Calculated properties

* niobium monophosphide (NbP) (space group I41md, tetragonal), (110) facet, 5.9-Å-thick slab: LDA work function 4.16 eV
* Cu2ZrP2 (space group P-3m1), (0001) surface, 18.3 Å film: MS2 work function 4.56 eV
* HfZrTi2N4(11-20) surface (space group R-3m, rhombohedral), 4.7-Å-thick slab: PBE work function 3.27 eV
* chromium diboride (CrB2), (11-20) slab, slab thickness of about 7 Å: LDA (remark: doubtful) work function 5.82 eV
* rock-salt zirconium(III) nitride(001) surface, 13.8-Å-thick slab: PBE work function 2.35 eV; vs observed: ZrN (Fm-3m): work function 3.9 eV
* LaAg2(110) surface (space group Imma, orthorhombic), 6.0-Å-thick slab: PBEsol work function 3.37 eV
* L12 AuCu3(111) surface (space group Pm-3m, cubic), 8.6-Å-thick slab: PBE work function 4.42 eV
* Y3Au2, (100) slab, approx. thickness 8 Å, Ag instead of the outermost Au: PBEsol work function 3.50 eV
* Ag2Cd(001) surface (space group Immm, orthorhombic), 13.5-Å-thick slab: optB88-vdW work function 4.44 eV
* HfSeTe, ultrathin sheet: PBEsol work function 4.81 eV
* L12 TiZn3(111) surface (space group Pm-3m, cubic), 17.8-Å-thick slab: PBEsol work function 3.98 eV
* copper (Cu), (311) facet, 10.8-Å-thick slab: PBEsol work function 4.54 eV; vs observed: work function 4.42 eV ((311) face)
* MoCo2B4, (001) film, about 12 Å thick: r²SCAN work function 5.08 eV
* ordered Sn0.5Si0.5C(11-20) surface (space group P3m1, trigonal), 5.0-Å-thick slab: PBE+D3(BJ) work function 4.68 eV
* FeSi-type cobalt monosilicide(001) surface, 4.4-Å-thick slab: PBE work function 4.61 eV; vs observed: CoSi (P213): work function 4.87 eV (polycrystal)
* Pt2AuAg(010) surface (space group C2/m, monoclinic), 4.2-Å-thick slab: WC work function 4.78 eV
* 1T-titanium(IV) selenide (space group P-3m1, trigonal), ultrathin sheet, 3-layer-thick film: rSCAN (remark: doubtful) work function 5.52 eV
* Mg2CdO3 (space group P-3m1), (10-10) surface, 10.6 Å film: LDA work function 4.05 eV
* iron monosulfide (FeS) (space group P4/nmm, tetragonal), ultrathin sheet, number of layers: 1: LDA work function 5.06 eV
* BeNi3Al2(010) surface (space group Cmmm, orthorhombic), 6.0-Å-thick slab: PBE work function 4.61 eV
* ZrNb (space group P21/m), (001) surface, 11.3 Å film: PBE work function 3.44 eV
* ordered InAs0.5Sb0.5(010) surface (space group Cm, monoclinic), 8.5-Å-thick slab: PBEsol work function 4.36 eV
* CoFe(010) surface (space group Cmme, orthorhombic), 4.0-Å-thick slab: PBE work function 4.78 eV
* ScInN2 (space group R-3m), (11-20) surface, 8.1 Å film: PBEsol work function 4.19 eV